First-principles data

| crystal | space group | system | experiment | theory | volume [Å³ per atom] |
|---|---|---|---|---|---|
| Ag2 Br6 Sn1 | Fm-3m, cubic | - | - | r2SCAN | 30 |
| CuPt-ordered In0.5Ga0.5Sb | - | - | - | PBE | 33 |
| Ag2 Sr1 Te4 Zr1 | Cmm2, orthorhombic | - | - | PBE | 33 |
| Ag1 Mn6 O8 Tb1 | R3, rhombohedral | - | - | PBE+U | 13 |
| α-quartz beryllium fluoride | - | - | volume = 11.21 Å³/atom (100 K, diffraction) | r2SCAN | 10 |
| Al3 Ir2 Mn3 | P-6m2, hexagonal | uniaxial strain ∥ [0001]: +2% | - | PBE | 16 |
| O6 Si5 | P21/c, monoclinic | - | - | rev-vdW-DF2 | 10 |
| N6 Nb2 Ta3 V1 | P-6, hexagonal | - | - | PET-OMAD-S (machine-learned potential) | 11 |
| Co1 Rh1 | R-3m, rhombohedral | - | - | MACE-MPA-0 (machine-learned potential) | 13 |
| Cu2 O4 Si1 | I-42m, tetragonal | - | - | LDA | 11 |
| InGaAl2O6 | R3 | +1.2% biaxial strain in the (0001) plane | - | PBE | 10 |
| monoclinic dicopper tin trisulfide | - | (001)-plane biaxial strain: -3% | unstrained Cu2SnS3 (Cc): volume = 20.06 Å³/atom (293 K, diffraction) | PET-MAD-S 1.6 (machine-learned potential) | 19 |